- GeN2Zn [R-3m]: PET-OMAD-S (machine-learned potential) volume 9 Å³ per atom; vs lab value: GeN2Zn (Pna21): volume 11.40 Å³/atom (diffraction)
- Sc3AlN4 (scandium aluminum nitride) [I4/mmm]: DFT (PBEsol) volume 11 Å³ per atom
- hcp Zn [P63/mmc], +2.25% biaxial strain in the (11-20) plane: DFT (r2SCAN) volume 15 Å³ per atom; vs lab value: unstrained Zn (P63/mmc): volume 15.21 Å³/atom (diffraction)
- ilmenite MgO3Sn: DFT (LDA) volume 11 Å³ per atom
- Ni5Ga3Sn2 intermetallic [Cmcm]: DFT (PBE) volume 15 Å³ per atom
- YLuAl6O12 (yttrium lutetium aluminum oxide) [P1]: SevenNet-l3i5 (machine-learned potential) volume 11 Å³ per atom
- beta-GaN, (001)-plane biaxial strain: +2.4%: DFT (PBE) volume 12 Å³ per atom; vs lab value: unstrained GaN (P63mc): volume 11.52 Å³/atom (diffraction)
- SrPbTi2O6 (strontium lead titanium oxide) [Pmm2], (100)-plane biaxial strain: +1.6%: DFT (PBEsol) volume 12 Å³ per atom
- Li2Ca [Fd-3m]: MACE-MPA-0 (machine-learned potential) volume 28 Å³ per atom; vs lab value: volume 28.94 Å³/atom (diffraction)
- Cu2Ag5In3 [Pm]: MACE-MPA-0 (machine-learned potential) volume 19 Å³ per atom
- Cd2SSe [R3m]: Stillinger-Weber (force field) volume 26 Å³ per atom
- In2GaAs3 [I-4m2]: revPBE+D3 volume 27 Å³ per atom